First-principles data

[PBEsol] MgZnIn [No. 189], lattice parameters set to MgZnAl values: density of states within about 0.2 eV of the Fermi level = 0.343 states/eV per atom
[r2SCAN+rVV10] GaAl3N3As [No. 156], lattice parameters set to GaAl3N3Sb values: lowest optical phonon at the zone centre (negative if imaginary) = 48.02 cm⁻¹
[r2SCAN+D3(BJ)] BiSb3Se6 [No. 8]: volume = 28.2 Å³ per atom
[WC] Na4ZnAs2 [No. 166] (remark: without LO-TO splitting): highest zone-center phonon frequency = 343 cm⁻¹
[HSE06] Cs2Pt [No. 225]: calculated band gap = 2.04 eV
[PET-MAD-S 1.6 (machine-learned potential)] D022 TaPd3 [I4/mmm], +3.6% uniaxial strain along [100], other dimensions held: energy relative to the unstrained cell = 14.96 meV/atom, uniaxial stress, positive in tension = 8.398 GPa
[rVV10] VS2 [No. 160], uniaxial [1-100] strain of -1.2%: volume = 17.7 Å³ per atom
[GFN1-xTB (tight binding)] w-BN, uniaxial [11-20] strain of -1.2%: volume = 5.9 Å³ per atom [measured: unstrained BN (F-43m): volume = 5.91 Å³/atom (diffraction)]
[HISS] NbTiPtSe6 [No. 156]: density of states within about 0.2 eV of the Fermi level = 0.255 states/eV per atom
[HSE06] ordered Ca4Sn0.5Ge0.5P [No. 139], at 3 GPa: lowest optical phonon at the zone centre (negative if imaginary) = 76.56 cm⁻¹
[HSE12] V10CuAg [C2/m]: volume = 13.3 Å³ per atom
[HSE06] AgAlO2 [No. 194] (remark: doubtful: it includes the strain energy of another functional's geometry): energy relative to the R-3m structure = 0.27 meV/atom
[HSE06] rhombohedral KNbO3 (remark: without LO-TO splitting): highest zone-center phonon frequency = 616 cm⁻¹ [measured: highest zone-centre phonon = 600 cm⁻¹ (A1(TO) frequency)]
[EAM (force field)] PtPd2 [No. 63], uniaxial [001] strain of -1.5% (remark: without LO-TO splitting): highest zone-center phonon frequency = 211 cm⁻¹
[HSE06] VCrPt4 [No. 47], uniaxial [010] strain of +1.5% (remark: doubtful: the cells may be in different spin or electronic states, so their differences needn't come from the stated change): volume = 15.0 Å³ per atom
[SOGGA] In4AlAsBi4 [R3m], on the lattice of In4AlAsSb4: calculated band gap = 0.00 eV
[HISS] Ag2PbGeCl6 [No. 146]: bulk modulus = 13 GPa
[r2SCAN] beta-TeO3, at 4 GPa: lattice constant a = 4.856 Å, lattice constant c = 13.04 Å, density = 6.574 g/cm³, mean distance to the nearest neighbour = 1.906 Å, shortest distance from O to its first shell of neighbours = 1.906 Å, longest distance from O to its first shell of neighbours = 1.906 Å [measured: TeO3 (R-3c) at ambient pressure: a = 4.901, c = 13.03 Å (powder X-ray diffraction), density = 5.07 g/cm³]
[HSE06] TiMo4 [No. 166]: lowest optical phonon at the zone centre (negative if imaginary) = 212.0 cm⁻¹
[HSE06] SrCuTeF [No. 129]: calculated smallest direct gap = 2.570 eV
[HSE06] WCu3Al4 [No. 65]: calculated band gap = 0.00 eV
[r2SCAN] MnAl2 [No. 191] (remark: not the ground state): calculated band gap = 0.00 eV
[r2SCAN] AuInTe2 [R3m]: density of states within about 0.2 eV of the Fermi level = 0.213 states/eV per atom, mean Fermi velocity = 4.109 10⁵ m/s
[PBEsol] BaSr3Sn2S8 [C2]: volume = 27.4 Å³ per atom
[BLYP] AgIr7 [No. 123], -1.5% (110) biaxial strain: density of states within about 0.2 eV of the Fermi level = 1.026 states/eV per atom, energy relative to the unstrained cell = 9.148 meV/atom, mean in-plane stress, positive in tension = -6.263 GPa
[SCAN] W4Nb3 [No. 166]: density of states within about 0.2 eV of the Fermi level = 0.453 states/eV per atom
[optB88-vdW] Y2CuAl [No. 123]: formation energy = -0.37 eV per atom
[HSE06] RbFeSe2 [I-4m2] (remark: not the ground state; doubtful: it relaxed to a cell whose proportions differ from the given one's by over 8%; without LO-TO splitting): highest zone-center phonon frequency = 260 cm⁻¹
[PBEsol] Sn2Ge7Si3 [P3m1], +3% shear strain between [1-100] and [11-20] (remark: without LO-TO splitting): highest zone-center phonon frequency = 440 cm⁻¹
[r2SCAN+D4] Rb2K3AgO2Te [No. 25]: calculated smallest direct gap = 1.768 eV
[OFR2] cubic BaMoO3, uniaxial [001] strain of +0.5%: volume = 13.0 Å³ per atom
[PBEsol] GaAl7P8 [P3m1]: formation energy = -0.55 eV per atom